Calculated properties

With r2SCAN, we obtain for YbBi2 intermetallic (Cmcm) a density of 10.92 g cm⁻³, an energy relative to the most stable decomposition products of -8 meV atom⁻¹, a cohesive energy Ec of 2.81 eV atom⁻¹ and a total density of states (TDOS) at EF of 0.54 per eV per atom.
Calculations on beta-RbSiH3 with HSE06 yield a computed Eg (direct) of 3.01 eV.
Calculations on pyrite-type NiSe2 with r²SCAN+rVV10 yield a density of 6.69 g cm⁻³, an energy relative to the most stable decomposition products of -42 meV atom⁻¹, a cohesive energy Ec of 3.78 eV atom⁻¹ and a total density of states (TDOS) at EF of 0.18 per eV per atom. In the lab, it shows a density of 6.72 g/cm³ (pyrite, powder, 298 K, pycnometry).
With r2SCAN, we obtain for LuVH4 (lutetium vanadium hydride) (P4/mmm) a computed energy band gap of 0.00 eV.
With r²SCAN+rVV10, we obtain for ZrCl3 (Pmmn) (anion: Cl) a reaction energy for hydrolysis to HCl of -1.37 eV per H₂O.
With HSE06, we obtain for titanite-type CaSi2O5 a ΔEf of -2.97 eV atom⁻¹. In the lab, CaSi2O5 (P-1) shows a formation enthalpy of -2483 kJ/mol (by high-temperature oxide melt calorimetry).
With r2SCAN, we obtain for Tl2Cd2Te3 (thallium cadmium telluride) (I-4m2) a ΔEf of -0.44 eV atom⁻¹.
With r2SCAN, we obtain for LiBO2 (Pmc21) a magnetization M of 0.00 μB per atom.